| Crystal | Symmetry | System | measured | Method | Remark | Result |
|---|---|---|---|---|---|---|
| LiAgTaNbO₆ | R3 | uniaxial ε_[11̄00] = +2%, ε_⊥ = 0 | - | DFT (PBEsol) | doubtful | CBM effective mass 1.11 m_0 |
| BaPbTi₂O₆ | Pmm2 | +3% (001) biaxial strain, out-of-plane dimension fixed | - | DFT (PBE) | - | hole eff. mass (directional harmonic avg.) 1.041 m_0 |
| MgPb₂S₂Se | Imm2 | (100)-plane biaxial strain: +1.5% | - | GLLB-SC | - | hole eff. mass (directional harmonic avg.) 0.375 m_0 |
| Pr2CoTiO6 | Fm-3m | - | - | DFT (PBEsol) | - | unit cell dimension a 7.597 Å; mass density 7.341 g/cc; nearest-neighbor distance averaged over all atoms 2.045 Å |
| ZrTiSi2 | Pmn21 | +1% biaxial strain in the (010) plane | - | optB88-vdW | - | calculated bandgap energy 0.00 eV |
| Mo₃TaS₆Se₂ | P3m1 | - | - | PBE+D3(BJ) | - | ΔE_f -0.97 eV atom⁻¹ |
| antifluorite dilithium oxide | - | - | band gap 8.0 eV | GW (G0W0@PBE) | - | calculated bandgap energy 7.37 eV |
| TaNb₅P₆ | P6̄ | - | - | DFT (PBEsol) | - | volume 17.6 Å³ per atom |